Calculated properties

R-phase BFO / PBE+D3 / formation energy per atom: -1.3 eV per atom
Cr₂GaC (chromium gallium carbide) (P6₃/mmc, hexagonal) / revPBE+D3 / bulk modulus B: 190 GPa [measured: bulk modulus = 188 GPa (MAX phase)]
CsCeCdSe3 (Cmcm), on the r2SCAN+rVV10 structure / HISS / calculated smallest direct band-gap energy E_g,dir: 3.49 eV [measured: band gap = 2.4 eV (orthorhombic)]
Au2 K2 S4 Sn1 (P1̄, triclinic), r2SCAN+rVV10 optimized structure / evGW0 / calculated smallest direct band-gap energy E_g,dir: 3.68 eV
LiV₃O₈ (lithium trivanadate) (P2₁/m, monoclinic) / vdW-DF-cx (remark: without LO-TO splitting) / highest optical phonon frequency at Γ: 1034 cm-1
K₂Mn(SO₄)₂·2H₂O (P1̄, triclinic), cell and ions relaxed in r2SCAN+U / r2SCANh / calculated smallest direct band-gap energy E_g,dir: 5.56 eV
δ-caesium lead iodide (Pnma, orthorhombic), r2SCAN+rVV10 optimized structure / G0W0@PBE / calculated E_g: 3.8 eV
cubic boron antimonide, r2SCAN-optimized structure / CAM-B3LYP / calculated smallest direct band-gap energy E_g,dir: 6.15 eV
marcasite-type FeSe2 (Pnnm) / optB88-vdW / average volume per atom: 17 Å³/atom [measured: volume = 16.58 Å³/atom (diffraction)]
filled skutterudite CaFe₄Sb₁₂ / HSE06 hybrid DFT / lattice parameter along the a axis: 9.270 Å [measured: a = 9.162 Å (filled skutterudite)]
Ba4 Cu3 Ge20 (Pm3̄n, cubic) / revPBE / speed of sound for longitudinal waves: 3.85 km/s / transverse sound velocity v_t: 2.05 km/s / Debye temperature θ_D: 236 K [measured: Debye temperature = 283 K (clathrate, X-ray powder diffraction)]
stannite CZGSe / r2SCANh / calculated E_g: 0.8 eV [measured: Cu2ZnGeSe4 (phase not stated): band gap = 1.57 eV (300 K, direct, average or recommended value)]